- AlAs: PBE cell volume per atom 23.5 A^3/atom [experiment: volume 22.67 Å³/atom (diffraction)]